Compound	Space group	Case	Functional	Remark	Result	measured
SrFeSn₂Ge	I4mm	-	PBEsol	-	enthalpy of formation -0.31 eV atom⁻¹	-
AgBC4As4	P-43m	-	r2SCAN+D4	-	harmonic mean of the directional hole effective masses 2.088 m_e; median optical transition energy 4.061 eV	-
In2BSbAs2	Imm2	-	OFR2	-	DOS near EF (about ±0.2 eV) 0.126 states/eV per atom	-
C15 ZrFe₂	Fd3̄m	-	r²SCAN	-	enthalpy of formation -0.20 eV atom⁻¹	formation enthalpy = -75 kJ/mol (give or take 0.021, at 298 K, from a review of thermodynamic studies)
CsKTi₂O₁₂I₂	C2	ε_biax = +2.4% in the (001) plane, all other strains zero	mBEEF	-	theoretical energy band gap 2.43 eV	-
C6H11NSe5	P1	at 2 GPa	rVV10	-	conduction-band effective mass 1.22 m_e	-
Co₄RuNi	P6̄m2	-	vdW-DF	-	DOS near EF (about ±0.2 eV) 0.986 states/eV per atom; spin polarization ratio near the Fermi energy -39.87 %; largest local spin magnetic moment μ_spin 1.630 μ_B	-
InMn2Rh3	P4/mmm	-1.6% uniaxial strain along [001]	PBEsol+DMFT	-	largest screened d-shell local moment in the paramagnetic phase 3.818 μ_B; maximum equal-time d-shell moment 3.946 μ_B	-
KCd₂Hg₂As₃	R3̄m	-	SCAN+rVV10	doubtful: it includes the strain energy of another functional's geometry	enthalpy of formation -0.20 eV atom⁻¹	-
Mg₄LaGe₃	P4/mmm	-	HSE06	-	enthalpy of formation -0.47 eV atom⁻¹	-
Ba₆SSe₃Te₂	C2/m	-	WC	doubtful	conduction-band effective mass 0.36 m_e	-
LiFeSe₂	R3̄m	-	r²SCAN	-	crystallographic density Dx 4.912 g/cm3; mean nearest-neighbor separation 2.620 angstrom; unit cell dimension a 3.663 angstrom; cell length c 19.27 angstrom; average distance from the Fe site to its 6 nearest neighbors 2.584 angstrom	-
AgInSe2	Imma	-	r²SCAN	-	crystallographic density Dx 7.031 g/cm3; mean nearest-neighbor separation 2.791 angstrom; unit cell dimension a 7.939 angstrom; b-axis lattice constant 11.30 angstrom; cell length c 8.014 angstrom	AgInSe2 (chalcopyrite, I-42d): density = 5.81 g/cm³ (X-ray)
Ru₃GaGe₂	P6/mmm	-	MACE-MPA-0 (machine-learned potential)	-	G_VRH 48.83 GPa; VRH-averaged elastic modulus E 132.3 GPa; second-order elastic constant C11 196.2 GPa; second-order elastic constant C12 124.5 GPa; second-order elastic constant C13 116.2 GPa; second-order elastic constant C33 278.8 GPa	-
V₄TaC₅	I4/m	-	HSE06	doubtful: it includes the strain energy of another functional's geometry	enthalpy of formation -0.55 eV atom⁻¹	-
Co₄N	Pm3̄m	uniaxial [001] strain of -2%	PBEsol	-	DOS near EF (about ±0.2 eV) 1.335 states/eV per atom; spin polarization ratio near the Fermi energy -77.27 %; largest local spin magnetic moment μ_spin 1.894 μ_B; E_MAE (easy axis > 0) 0.012 meV per atom; magnetocrystalline anisotropy energy density (positive for an easy axis) 0.189 MJ/m³; orbital contribution to the magnetic moment of the most magnetic element 0.063 μ_B	Co4N (Pm-3m): ordered moment = 1.48 μB (film, for Co, 300 K, XMCD)
V₆OsCo	Pm3̄	-	SevenNet-l3i5 (machine-learned potential)	-	atomic volume 13.1 Å3/atom	-
HfTi₂Cr₂N₅	R3̄m	-	PBEsol+DMFT	not the ground state	largest screened d-shell local moment in the paramagnetic phase 1.785 μ_B; maximum equal-time d-shell moment 2.365 μ_B	-
TiNi₂Al₅	Cm	-	HSE06	-	DOS near EF (about ±0.2 eV) 0.289 states/eV per atom	-
In₃Ga₄P₆As	Cm	-	r²SCAN	-	theoretical Eg (direct) 1.367 eV	-
HfSnSe₄	Imm2	-	r2SCAN+rVV10	-	theoretical energy band gap 0.42 eV	-
Li₂SrCrO₄	I4̄2m	-	PBEsol	-	conduction-band effective mass 1.75 m_e	-
Ag₂Al₂S₃Te	C2	uniaxial [001] strain of -0.8%	evGW0@r2SCAN	-	theoretical energy band gap 2.91 eV	-
Pd₂CuSn₄	R3̄m	biaxial ε∥ = +3%, (112̄0) plane	HSE06	-	theoretical energy band gap 0.00 eV	-